rev-vdW-DF2 predicts that GeBi4Te7 (P-3m1, No. 164) has a volume per atom of 33.4 Å^3/atom. PBEsol+D3(BJ)-ATM gives aluminum antimonide (F-43m, No. 216) ((001) biaxial strain, ε = +1.6%) a strain energy of 3.575 meV per atom and a ⟨σ_∥⟩ (tension positive) of 1.242 GPa. mBJ predicts that scheelite strontium tungstate (I4_1/a, No. 88) (uniaxially strained by +3.6% along [001]) (remark: doubtful) has a CBM effective mass of 4.31 m_0. HSE06@PBE gives calcium orthostannate (Pbam, No. 55) (-1.5% [001] uniaxial strain, lateral dimensions fixed) a computed lowest direct bandgap of 4.444 eV. As measured, unstrained Ca2SnO4 (Pbam) has a band gap of 5.05 eV. DFT-PBE predicts that B2 rhodium aluminide (P = 6 GPa) has a DOS within ~0.2 eV of E_F of 0.271 states/eV per atom and a mean Fermi velocity ⟨v_F⟩ of 5.724 10⁵ m/s. HSE06@PBE predicts that Zn4Cd2PbSnTe8 (Pm, No. 6) ((010) biaxial strain, ε = -2.4%) has a computed E_g of 1.39 eV. PBE+U predicts that FeTa2VO8 (Imm2) has a volume per atom of 11.5 Å^3/atom. PBE+D3(BJ) gives indium monosulfide (P6_3/mmc, No. 194) an energy per atom referenced to the P-6m2 structure of 0.89 meV per atom. PET-MAD-S 1.6 (machine-learned potential) gives Ga2InScO6 (R3, No. 146) ((0001) biaxial strain, ε = +1.5%) a strain energy of 5.978 meV per atom and a ⟨σ_∥⟩ (tension positive) of 5.896 GPa. PBE+D3(BJ) predicts that Mg4CuAs3 (P-6m2, No. 187) (P = 6 GPa) has a DOS within ~0.2 eV of E_F of 0.262 states/eV per atom. DFT-r2SCAN gives ZnMn (Pm-3m, No. 221) (remark: not the ground state; doubtful) a volume per atom of 14.3 Å^3/atom. Experimentally, ZnMn (Pm-3m) has a volume of 14.47 Å³/atom (diffraction). DFT-r2SCAN predicts that NbTa2N3 (P-62m, No. 189) ([1-100], [11-20] shear strain component = +4.5%) has a computed E_g of 0.00 eV. rev-vdW-DF2 predicts that Ge2Y2Te5 (P-3m1, No. 164) (uniaxially strained by -0.5% along [1-100]) has a volume per atom of 30.8 Å^3/atom. PET-MAD-S 1.6 (machine-learned potential) gives ZnHg3SeTe3 (R3m, No. 160) a lowest optical-branch frequency at the BZ center (negative for an imaginary mode) of 10.40 cm⁻¹. DFT (LDA) gives WVN2 (R-3m, No. 166) (P = 5 GPa) (remark: doubtful) a computed E_g of 0.00 eV. PET-MAD-S 1.6 (machine-learned potential) predicts that dolomite-type SrB2SnO6 ((0001) biaxial strain, ε = +1%) has a strain energy of 1.663 meV per atom and a ⟨σ_∥⟩ (tension positive) of 2.268 GPa. DFT-PBEsol gives SnHfO4 (Cmmm, No. 65) (uniaxially strained by -2% along [010]) a hole effective mass (harmonic mean over directions) of 1.597 m_0, a strain energy of 6.819 meV per atom and an axial stress under uniaxial loading (tensile positive) of -8.639 GPa. DFT-PBE predicts that Si3GeO8 (C2/m, No. 12) has a heat of formation of -2.35 eV per atom. DFT-r2SCAN predicts that HfCrFe2 (P4/mmm) (-3.6% uniaxial strain along [001]) has a lowest optical-branch frequency at the BZ center (negative for an imaginary mode) of 114.8 cm⁻¹. DFT (LDA) gives AlIn3P2As2 (Cm, No. 8) ((100) biaxial strain, ε = +4.5%) a volume per atom of 26.4 Å^3/atom. DFT-r2SCAN predicts that cadmium metastannate (C2/m, No. 12) has a CBM effective mass of 0.20 m_0. PBE0@PBE gives LaSi2NbO8 (I-4m2) (+2.25% biaxial strain in the (001) plane) a computed lowest direct bandgap of 4.985 eV. PET-OMAD-S (machine-learned potential) predicts that AlInP2 (P-4m2, No. 115) ((001) biaxial strain, ε = -0.5%) has a volume per atom of 22.7 Å^3/atom. optB86b-vdW predicts that Ge4SeTe3 (C2/m) (remark: doubtful: it includes the strain energy of another functional's geometry) has a heat of formation of -0.16 eV per atom.